Computed values

[DFT (PBEsol)] magnetite (Fe3O4) (Fd-3m, #227): cell volume per atom = 10.1 A^3/atom [measured: volume = 10.57 Å³/atom (diffraction)]
[MACE-MPA-0 (machine-learned potential)] GaAl2P3 (P3m1, #156), -0.8% uniaxial strain along [0001]: cell volume per atom = 20.7 A^3/atom
[PBEsol+D3] AlGa3P2As2 (Cm, #8): cell volume per atom = 21.4 A^3/atom
[DFT (PBEsol)] InGa6Sb5As2 (R3m, #160), -3% biaxial strain in the (0001) plane: cell volume per atom = 26.4 A^3/atom
[DFT (r2SCAN)] Cs4ZnCdSb2H2 (Pm, #6), -1% uniaxial strain along [001]: cell volume per atom = 37.4 A^3/atom
[DFT (LDA)] C22H18N2O2S4 (P2_1/c, #14), at 2 GPa: cell volume per atom = 9.1 A^3/atom [measured: C22H18N2O2S4 (P21/c) at ambient pressure: volume = 11.51 Å³/atom (298 K, diffraction)]
[rVV10] F (R-3m, #166), at 4 GPa (remark: doubtful: two programs disagree under rVV10): cell volume per atom = 11.4 A^3/atom
[hybrid DFT (HSE06)] Ta5WMn4 (P4/mmm): cell volume per atom = 14.7 A^3/atom
[DFT (PBEsol)] CuZn2P2O8 (P-1, #2), -3.6% biaxial strain in the (100) plane: cell volume per atom = 10.6 A^3/atom
[HSE06+D3] C14H18Au2Cl4N2 (C2/m, #12): cell volume per atom = 11.5 A^3/atom [measured: volume = 11.88 Å³/atom (298 K, diffraction)]
[PET-OMAD-S (machine-learned potential)] Cd4HgSeTe4 (I4mm, #107): cell volume per atom = 26.2 A^3/atom
[DFT (r2SCAN)] ZrRu7 (Fm-3m, #225): cell volume per atom = 14.4 A^3/atom
[DFT (r2SCAN)] MgBi (P6_3/mmc, #194): cell volume per atom = 27.9 A^3/atom
[DFT (PBEsol)] Ta2VN3 (P-6, #174): cell volume per atom = 10.5 A^3/atom
[DFT (r2SCAN)] CoNiSi4 (Pmmn), -3% biaxial strain in the (100) plane: cell volume per atom = 12.1 A^3/atom
[DFT (PBEsol)] HfWO4 (P4/nmm), -1% biaxial strain in the (001) plane: cell volume per atom = 10.0 A^3/atom